Ba2MgHgAs4 (I-4m2) | r²SCAN | calculated energy band gap: 0.00 eV
MnGe (P6/mmm, hexagonal), spin-unpolarized | HSE06 | calculated energy band gap: 0.00 eV; vs measured: MnGe (P213): band gap 0 eV (a metal, no gap)
ordered Mg₃In₀.₅Al₀.₅ (P4/mmm, tetragonal) | HSE06 | calculated energy band gap: 0.00 eV
C₄H₉PO₄Se (Pc, monoclinic) | DD-r2SCANH | calculated energy band gap: 6.94 eV
A7 P, under uniaxial strain of -0.5% in the [11̄00] direction | HSE06+D3(BJ) | calculated energy band gap: 0.00 eV; vs measured: unstrained P (orthorhombic layered black phosphorus, Cmce): band gap 0.3 eV (electrical measurements)
MoCo5 (Cmmm) | optB86b-vdW | calculated energy band gap: 0.00 eV
Ti₆NbAl₅ (P2/m, monoclinic), under 4 GPa pressure | PBEsol | calculated energy band gap: 0.00 eV
AgCuSe (P6₃/mmc, hexagonal) | HSE06 | calculated energy band gap: 0.00 eV